First-principles data

SCAN predicts that CoSn-type PbRh has a V/N of 20.7 Å³ per atom. Experimentally, it has a volume of 20.61 Å³/atom (diffraction).
DFT (r2SCAN) gives szomolnokite (FeSO₄·H₂O) (space group C2/c) an enthalpy of formation of -1.35 eV/atom. As measured, FeSO4·H2O (C2/c) has a formation enthalpy of -1243.7 kJ/mol for FeSO4(H2O) (298 K).
BLYP predicts that zircon-type terbium orthophosphate has a highest vibrational frequency at Γ including longitudinal-transverse optical splitting of 1112 1/cm.
optB88-vdW gives rock-salt KCl (space group Fm-3m) an effective isotropic shear modulus μ of 10.7 GPa, an orientation-averaged Young's modulus of 27.3 GPa, a polycrystalline Poisson's ratio ν of 0.277, a C11 of 51.0 GPa, a C12 of 5.1 GPa and a C13 of 5.1 GPa. Experimentally, it has a shear modulus of 9.9 GPa (single crystal, geometric mean [C44(C11-C12)/2]^1/2 from single-crystal stiffnesses), a Young's modulus of 24 GPa (single crystal, 298 K, forged), a Poisson's ratio of 0.277 (isotropic average of measured elastic constants), a C11 of 40.78 GPa (NaCl structure, single crystal, 298 K, adiabatic, ultrasonic) and a C12 of 7.11 GPa (cubic, single crystal, 298 K).